Calculated properties

* PbMnPuO5 [C2/c]: r²SCAN+U formation energy relative to the convex hull 208 meV per atom, calculated density 7.61 g/cc, formation energy per atom including spin-orbit coupling -2.245 eV per atom
* CeMn2Ge2 [#139]: r²SCAN calculated density 6.90 g/cc
* sinoite (Si2ON2): r²SCAN shifted to the HSE06 gap refractive index extrapolated to infinite wavelength 1.75, electronic dielectric constant 3.07, optical constant n at 589 nm 1.77, zero-frequency electronic birefringence Δn(0) 0.079, Δn at 589 nm 0.083, ν_d 64; vs experiment: refractive index 1.855 (at 589 nm, middle principal value)
* Ca2NiTaO6 [#11]: r²SCAN+U average QTAIM charge of Ca 1.61 e, average QTAIM charge of Ni 1.46 e, average QTAIM charge of Ta 2.96 e, average QTAIM charge of O -1.27 e
* In7Cr9S24 [#8]: r²SCAN normalized first moment of the occupied S 3p projected density of states about the VBM -2.93 eV
* In5Te [#8]: r²SCAN N_5s(E_F) of In in states/(eV·In atom) 0.085, N_5p(E_F) of In in states/(eV·In atom) 0.35, N_5s(E_F) of Te in states/(eV·Te atom) 0.034, N_5p(E_F) of Te in states/(eV·Te atom) 0.22
* C8H15N3O3S [#2]: r²SCAN+rVV10 shifted to the HSE06 gap lowest photon energy with direct absorption coefficient α_dir ≥ 1 μm⁻¹ 4.26 eV, computed absorption onset relative to the band gap 0.04 eV, lowest photon energy with direct absorption coefficient α_dir ≥ 10 μm⁻¹ 4.90 eV, α_dir(589 nm) 0.00 per μm, theoretical maximum power conversion efficiency of a 0.5 μm thick solar cell from direct absorption 0.0 %
* Hf3Fe2In [#123]: r²SCAN bulk modulus B 120 GPa